α-cristobalite SiO2 in P41212, +1.5% shear strain between [110] and [001] by non-SCC DFTB (tight binding) (remark: without LO-TO splitting) → highest Γ-point phonon frequency 1180 1/cm; vs measured: unstrained SiO2 (P41212): highest zone-centre phonon 1196 cm⁻¹ (powder, infrared spectroscopy)
tetragonal CaSn2ZnO4 in I4mm, tetragonal, (001) plane strained biaxially by -2% by PBE+D3(BJ) → ε_⊥ (normal to the (001) plane) 2.565 %
Fe3CoPt3 in Cm by PBEsol → average distance from the Pt site to its 12 nearest neighbors 2.657 Å
YSc2GaN4 in R3m by PBE → cell volume per atom 11.8 Å3/atom
monoclinic In5AlSb4As2 in Cm, monoclinic by LDA (remark: doubtful: it includes the strain energy of another functional's geometry) → enthalpy of formation -0.13 eV atom⁻¹
orthorhombic Ca2AgSn in Amm2, orthorhombic by r2SCAN → average DOS within approximately ±0.2 eV of the Fermi level 0.412 states/eV per atom, average electron speed at the Fermi level 4.744 10⁵ m/s
monoclinic CoMoS2Se2 in Cm, monoclinic by rev-vdW-DF2 → enthalpy of formation -0.48 eV atom⁻¹
rhombohedral ordered ZnS0.5Te0.5 in R3m, rhombohedral by Stillinger-Weber (force field) → C44 28.08 GPa, Poisson's ratio ν_H in the Hill approximation 0.330, speed of sound (longitudinal, polycrystalline) 5.380 km/s, aggregate shear-wave velocity V_S 2.711 km/s, θ_D from the mean sound velocity 312.5 K
orthorhombic ZrGeO4 in Pmma, orthorhombic by TPSS (remark: doubtful: it includes the strain energy of another functional's geometry) → enthalpy of formation -2.49 eV atom⁻¹
InAuNiSn in P3m1 by PET-OMat-S (machine-learned potential) (remark: without LO-TO splitting) → highest Γ-point phonon frequency 214 1/cm
rhombohedral InGa2P3 in R3, rhombohedral by MACE-MPA-0 (machine-learned potential) → cell volume per atom 22.8 Å3/atom
rock-salt LaBi by r2SCAN+D4 → Poisson's ratio ν_H in the Hill approximation 0.256, speed of sound (longitudinal, polycrystalline) 3.411 km/s, aggregate shear-wave velocity V_S 1.953 km/s, θ_D from the mean sound velocity 194.6 K; vs measured: Debye temperature 179 K (NaCl type, calorimetric, extrapolated to 0 K)
Mg2CdZnO4 in P3m1, +1.2% biaxial strain in the (11-20) plane by PBE → E_strain 1.828 meV per atom, mean in-plane stress σ_∥ (positive = tensile) 1.971 GPa
trirutile Li2TiF6, (001) plane strained biaxially by -1.5% by mBJ → computed E_gap 5.96 eV
HfSn3S8 in P-4m2 by PBEsol (remark: doubtful: it includes the strain energy of another functional's geometry) → enthalpy of formation -0.51 eV atom⁻¹
CsCl-type RuAl by r2SCAN → density ρ 8.016 g/cm³, mean nearest-neighbour distance 2.583 Å, unit-cell edge length a 2.982 Å, average distance from the Al site to its 8 nearest neighbors 2.583 Å; vs measured: density 7.95 g/cm³ (B2), a = 2.992 Å (diffraction)
tetragonal LaIrSi3 in I4mm, tetragonal, (110) plane strained biaxially by -0.75% by AM05 → cell volume per atom 17.5 Å3/atom; vs measured: unstrained LaIrSi3 (I4mm): volume 17.99 Å³/atom (diffraction)
trigonal In2AlBi3 in P3m1, trigonal by SevenNet-0 (machine-learned potential) → enthalpy of formation 0.04 eV atom⁻¹
cubic Cs3Sb, (110) plane strained biaxially by +0.8% by PBE → cell volume per atom 51.7 Å3/atom
trigonal ZrTa3Nb4N8 in P3m1, trigonal by PBEsol → average DOS within approximately ±0.4 eV of the Fermi level 0.232 states/eV per atom
trigonal CsRbSnF6 in P3m1, trigonal by PBE → cell volume per atom 19.6 Å3/atom
hexagonal CrWN2 in P-6m2, hexagonal, (0001) plane strained biaxially by -0.5% by PBEsol → average DOS within approximately ±0.2 eV of the Fermi level 0.768 states/eV per atom, average electron speed at the Fermi level 3.500 10⁵ m/s, near-E_F spin polarization 11.62 %, largest on-site spin moment 0.285 Bohr magnetons, E_strain 1.076 meV per atom
monoclinic CoCu in C2/m, monoclinic, C2/m-type ordering by PBE → magnetization M 0.78 μB per atom
tetragonal ordered Na0.5Li0.5CuSe in P4mm, tetragonal, +3% [001] uniaxial strain, lateral dimensions fixed by PBEsol → E_strain 1.354 meV per atom, uniaxial stress (tension positive) 0.904 GPa
rhombohedral CaCd in R-3m, rhombohedral by optB88-vdW (remark: doubtful: it relaxed to a cell whose proportions differ from the given one's by over 8%) → average DOS within approximately ±0.2 eV of the Fermi level 0.810 states/eV per atom
C in Fd-3m by PBE+SOC → cell volume per atom 5.8 Å3/atom; vs measured: volume 5.67 Å³/atom (293 K, diffraction)
tetragonal BaTiO3 in P4mm, tetragonal, (110) plane strained biaxially by -1.2% by PBE → unit-cell edge length a 3.973 Å, cell length c 4.152 Å, density ρ 5.908 g/cm³, mean nearest-neighbour distance 2.085 Å, smallest first-neighbour distance of barium 2.790 Å, largest Ba–ligand distance in the first coordination shell 2.955 Å; vs measured: unstrained BaTiO3 (tetragonal perovskite, P4mm): a = 3.992, c = 4.038 Å (300 K, high-resolution XRD); unstrained BaTiO3 (tetragonal, P4mm): density 6000 kg/m³
tetragonal RuCo2Si6 in I4/mmm, tetragonal by PET-OMat-S (machine-learned potential) → cell volume per atom 13.7 Å3/atom
trigonal Mg2AsI in P3m1, trigonal by PW91 → enthalpy of formation -0.86 eV atom⁻¹
HT-clinoenstatite MgSiO3, (010) plane strained biaxially by +1% by PBE (remark: doubtful) → direction-averaged hole mass m_h (harmonic mean) 2.829 m_e
orthorhombic WMoIrCu in Pmm2, orthorhombic by LAK (remark: doubtful: it includes the strain energy of another functional's geometry) → enthalpy of formation 0.00 eV atom⁻¹
trigonal Te in P3221, trigonal by MACE-MPA-0+D3(BJ) (machine-learned potential) (remark: doubtful: it relaxed to a cell whose proportions differ from the given one's by over 8%) → cell volume per atom 30.9 Å3/atom; vs measured: volume 33.77 Å³/atom (diffraction)